{"compound": "Eu2W3O12", "space_group": "C2/c", "method": "r2SCAN+rVV10", "volume [Å³ per atom]": 13.7, "measured": "volume 13.89 Å³/atom (diffraction)"}
{"compound": "brownmillerite-type Sr2Co2O5", "space_group": "#46", "method": "r2SCAN+U", "volume [Å³ per atom]": 13.2, "measured": "volume 13.36 Å³/atom (diffraction)"}
{"compound": "zircon-type YbVO4", "method": "AM05", "volume [Å³ per atom]": 12.9, "measured": "volume 12.87 Å³/atom (diffraction)"}
{"compound": "A15 Mo3Ga", "space_group": "#223", "method": "SCAN", "volume [Å³ per atom]": 15.0, "measured": "volume 15.06 Å³/atom (65 K, diffraction)"}
{"compound": "spinel FeCr2S4", "space_group": "#227", "method": "DFT (LDA)", "volume [Å³ per atom]": 15.4, "measured": "volume 17.83 Å³/atom (diffraction)"}
{"compound": "zinc-blende GaSb", "method": "HSE06+D3", "volume [Å³ per atom]": 27.7}
{"compound": "zinc-blende AgI", "method": "DFT-HSE06", "volume [Å³ per atom]": 36.3, "measured": "volume 34.31 Å³/atom (diffraction)"}
{"compound": "LuRh2 Laves phase", "method": "RPBE", "volume [Å³ per atom]": 17.8, "measured": "volume 16.99 Å³/atom (diffraction)"}
{"compound": "α-GeTe", "system": "geometry optimized at the r²SCAN+rVV10 level", "method": "AFQMC", "remark": "in a supercell of 8 atoms, carried to the infinite crystal by the RPA", "volume [Å³ per atom]": 27.9, "measured": "GeTe (Fm-3m): volume 27.27 Å³/atom (diffraction)"}
{"compound": "cubic BaTiO3", "space_group": "#221", "method": "DFT-PBEsol", "volume [Å³ per atom]": 12.5, "measured": "volume 13.14 Å³/atom (298 K, diffraction)"}
{"compound": "rock-salt YS", "space_group": "#225", "method": "r2SCAN+rVV10", "volume [Å³ per atom]": 20.9, "measured": "volume 20.65 Å³/atom (diffraction)"}
{"compound": "Pt2B", "space_group": "P63/mmc", "method": "r2SCAN-L", "volume [Å³ per atom]": 13.1}
{"compound": "cubic Laves phase LuAl2", "method": "r2SCAN+rVV10", "volume [Å³ per atom]": 18.9}
{"compound": "xenotime YPO4", "space_group": "I41/amd", "method": "r2SCANh", "volume [Å³ per atom]": 11.9, "measured": "volume 11.90 Å³/atom (diffraction)"}
{"compound": "c-ZrO2", "method": "DFT-HSE06", "volume [Å³ per atom]": 10.9, "measured": "volume 10.99 Å³/atom (diffraction)"}
{"compound": "Ru2Si3", "space_group": "#60", "method": "r2SCAN+D4", "volume [Å³ per atom]": 13.6, "measured": "volume 13.45 Å³/atom (diffraction)"}